Calculated properties

compound; space group; system; method; result; experiment
YScGa₂O₆; P2₁/c, monoclinic; -3% biaxial strain parallel to (001), zero out-of-plane strain; SevenNet-0 (machine-learned potential); "energy relative to the unstrained cell 26.82 meV/atom; mean in-plane stress, positive in tension -12.47 GPa"; -
γ-TiAl; P4/mmm; -; DFT (PBEsol); formation energy -0.42 eV per atom; formation enthalpy = -72.7 kJ/mol
Ti₃SiSe₈; C2/m, monoclinic; -; PET-OMat-S (machine-learned potential); volume 21.8 Å³ per atom; -
CaGa₂S₄; Cccm, orthorhombic; under uniaxial strain of -0.75% in the [100] direction; DFT (PBEsol); calculated band gap 2.55 eV; unstrained CaGa2S4 (orthorhombic, Fddd): band gap = 4.2 eV